DFT results

BeHg₃S₃Te (#25) by MACE-MPA-0 (machine-learned potential) => volume 22.0 Å³/atom
L12 Ag₃In, (111) biaxial strain, ε = +0.8% by DFT-PBE => lattice constant a 4.243 Å, density 9.535 g/cm³, mean distance to the nearest neighbour 2.981 Å, shortest distance from Ag to its first shell of neighbours 2.981 Å, longest distance from Ag to its first shell of neighbours 3.019 Å, strain normal to the (111) plane -1.157 % [experiment: unstrained Ag3In (Pm-3m): a = 4.144 Å (diffraction)]